Computed values

We ran SCAN on Mg4AgAl (space group I422) and found that its theoretical bandgap energy is 0.0 eV.
We ran HSEsol on cubic cobalt rhodium silicide CoRh<sub>3</sub>Si<sub>8</sub> (space group Pm-3m, no. 221) and found that its theoretical bandgap energy is 0.0 eV.
We ran vdW-DF2 on cubic rhodium platinum arsenide RhPtAs (space group F-43m, no. 216) and found that its theoretical bandgap energy is 0.0 eV.
When rhombohedral AlGaB<sub>3</sub>N<sub>5</sub> (space group R3m, no. 160) (at p = 20 GPa) is calculated with r²SCAN+rVV10, the theoretical bandgap energy is 2.6 eV.
We ran evGW0@r²SCAN on monoclinic Sb<sub>4</sub>S<sub>4</sub>I<sub>3</sub>Cl (space group Cm, no. 8) and found that its theoretical bandgap energy is 1.6 eV.
When rhombohedral B<sub>4</sub>PAs<sub>2</sub>Sb (space group R3m, no. 160) is calculated with HSE06, the theoretical bandgap energy is 1.1 eV.
Measurements on unstrained CrCl3 (monoclinic layered, C2/m) find an optical gap of 3.1 eV (optical transmission). When rhombohedral chromium trichloride (CrCl<sub>3</sub>) (space group R-3c, no. 167) (at the lattice parameters of MoCl<sub>3</sub>) is calculated with LDA, the theoretical bandgap energy is 0.7 eV.
When cubic intermetallic Li<sub>3</sub>Tl (space group Fm-3m, no. 225) (ε<sub>biax</sub> = +1% in the (111) plane) is calculated with HISS, the theoretical bandgap energy is 0.0 eV.
When hexagonal rubidium actinium selenide RbAcSe<sub>2</sub> (space group P6<sub>3</sub>/mmc, no. 194) is calculated with LDA, the theoretical bandgap energy is 2.4 eV.
We ran HSE06 on rhombohedral ordered AlAs<sub>0.5</sub>P<sub>0.5</sub> (space group R3m, no. 160) and found that its theoretical bandgap energy is 2.0 eV.
When trigonal indium gallium aluminum arsenide InGa<sub>2</sub>Al<sub>3</sub>As<sub>6</sub> (space group P3m1, no. 156) is calculated with DD-RSH-CAM, the theoretical bandgap energy is 1.5 eV.
We ran PBEsol+DMFT on tetragonal intermetallic Mo<sub>4</sub>CuGa (space group I422, no. 97) (at the lattice parameters of Ta<sub>4</sub>CuGa) and found that its theoretical bandgap energy is 0.0 eV.
When TiW2Ir (space group P42/mmc) is calculated with HSE06, the theoretical bandgap energy is 0.0 eV.
When rhombohedral strontium niobium oxide SrNbO<sub>2</sub> (space group R-3m, no. 166) is calculated with r2SCAN, the theoretical bandgap energy is 0.0 eV.
When BaSiSe3 (space group C2/m) is calculated with HSEsol, the theoretical bandgap energy is 3.0 eV.
We ran HSE06 on Tl2InH3F6 (space group C2/m) and found that its theoretical bandgap energy is 3.5 eV.
Measurements on CdSiAs2 (I-42d) find a band gap of 1.6 eV. When chalcopyrite cadmium silicon arsenide (space group I-42d, no. 122) is calculated with HISS, the theoretical bandgap energy is 2.0 eV.
When orthorhombic Zr<sub>3</sub>SiS (space group Cmcm, no. 63) is calculated with PBEsol, the theoretical bandgap energy is 0.0 eV.
When Cd2Mg4S5O (space group Cm) is calculated with PBEsol, the theoretical bandgap energy is 1.2 eV.
When In2SeS (space group P3m1) is calculated with HSE06+D3, the theoretical bandgap energy is 1.5 eV.
When BiSb3O8 (space group C2) (+2% biaxial strain in the (001) plane) is calculated with MS1, the theoretical bandgap energy is 2.5 eV.
We ran HISS on orthorhombic manganese palladium oxide MnPd<sub>3</sub>O<sub>6</sub> (space group Cmmm, no. 65) (remark: doubtful) and found that its theoretical bandgap energy is 1.6 eV.
When MgZn2In2Se6 (space group P1) is calculated with optB86b-vdW, the theoretical bandgap energy is 0.9 eV.
When tetragonal intermetallic NbCdGa<sub>2</sub> (space group P4/mmm, no. 123) is calculated with optB88-vdW, the theoretical bandgap energy is 0.0 eV.
We ran PBEsol on BaMgRh2N2 (space group P4/mmm) and found that its theoretical bandgap energy is 0.0 eV.
We ran HSE06 on LaInF4 (space group C2/c) and found that its theoretical bandgap energy is 4.0 eV.
We ran DSH on PbTi2O5 (space group Pmmn) (on the lattice of CaTi2O5) and found that its theoretical bandgap energy is 4.4 eV.
We ran HSEsol on tetragonal intermetallic La<sub>3</sub>Ga<sub>2</sub> (space group I4/mmm, no. 139) and found that its theoretical bandgap energy is 0.0 eV.
When unstrained LiNbO3 (trigonal, R3c) is measured, the band gap is 4.0 eV. When ilmenite-type LN (space group R-3, no. 148) (ε<sub>biax</sub> = -2% in the (11-20) plane) is calculated with LDA, the theoretical bandgap energy is 3.9 eV.
We ran BLYP on monoclinic AlGaInYAs<sub>4</sub> (space group Pm, no. 6) and found that its theoretical bandgap energy is 0.4 eV.
When hexagonal cesium silver gold telluride Cs<sub>2</sub>AgAuTe<sub>2</sub> (space group P-6m2, no. 187) (-0.5% uniaxial strain parallel to [0001]) is calculated with BEEF-vdW, the theoretical bandgap energy is 0.0 eV.
When Mo3WO12 (space group Cm) (+1.2% biaxial strain in the (001) plane) is calculated with HSE06, the theoretical bandgap energy is 2.7 eV.